crystal; symmetry; system; method; remark; result; experiment
Bi2O2Se; I4/mmm; +1.5% uniaxial strain along [100], other dimensions held; DFT (LDA); -; "strain-induced change in total energy 2.126 meV per atom; longitudinal stress in uniaxial tension (+) or compression (−) 2.452 GPa"; -
MoNi₇; P6̄m2; +1% biaxial strain in the (0001) plane; DFT (r2SCAN); -; average volume per atom 11.1 Å3/atom; -
copper(II) metavanadate; P1̄; +2% uniaxial strain along [001]; hybrid DFT (HSE06); -; average volume per atom 13.3 Å3/atom; -
WFe₆Ir; P4/mmm; -; WC; -; calculated bandgap energy 0.00 eV; -
Ni₅AgCu₄In₂; Cm; -; hybrid DFT (HSE06); -; electronic density of states near the Fermi level (within about 0.4 eV) 0.336 states/eV per atom; -
BaSrLaBiO₆; Cm; -; rMS-RPBEl; -; median photon energy hν for optical transitions 7.629 eV; -
potassium lithium molybdate; I4̄; on the lattice of KLiCrO4; DFT (r2SCAN); -; calculated bandgap energy 4.95 eV; -
C8H8N4O2; P21/c; at 0.5 GPa; HSE06+D3; -; average volume per atom 8.6 Å3/atom; C8H8N4O2 (P21/c) at ambient pressure: volume = 8.95 Å³/atom (100 K, diffraction)
NiIr₂Se₄; C2/m; -1.6% uniaxial strain along [001]; DFT-PBEsol; -; "electronic density of states near the Fermi level (within about 0.2 eV) 0.690 states/eV per atom; strain-induced change in total energy 1.311 meV per atom; longitudinal stress in uniaxial tension (+) or compression (−) -1.534 GPa"; -
Ta₂CrMn; Fm3̄m; -; SevenNet-l3i5 (machine-learned potential); -; min. optical phonon freq. at Γ (imag. as negative) 105.0 cm-1; -
C₂F₆Hg₂O₆S₂; P1̄; at 1.5 GPa; r²SCAN+D4; doubtful; harmonic mean of the directional hole effective masses 4.914 mₑ; -
RbKCu₄Cl₄I₂; Pm; +1.5% biaxial strain in the (100) plane; r²SCAN0; -; calculated bandgap energy 4.40 eV; -
Ge; P6/mmm; -; SOGGA; -; average volume per atom 18.0 Å3/atom; Ge (Fd-3m): volume = 22.64 Å³/atom (298 K, diffraction)
MgGeTeO₆; P312; on the lattice of CdGeTeO6; SevenNet-l3i5 (machine-learned potential); -; incompressibility 71 GPa; -
manganese diselenide; Cmmm; -; DFT (r2SCAN); -; magnetic moment 0.00 μ_B/atom; MnSe2 (P-3m1): saturation moment per atom = 1.3 μB (monolayer, film, approximate, MBE-grown on GaSe-seeded GaAs)
SrMn₂Al₉; P6/mmm; -; revTPSS; -; "electronic density of states near the Fermi level (within about 0.4 eV) 0.438 states/eV per atom; DOS spin polarization near E_F -32.03 %; maximum local spin moment 1.527 Bohr magnetons"; -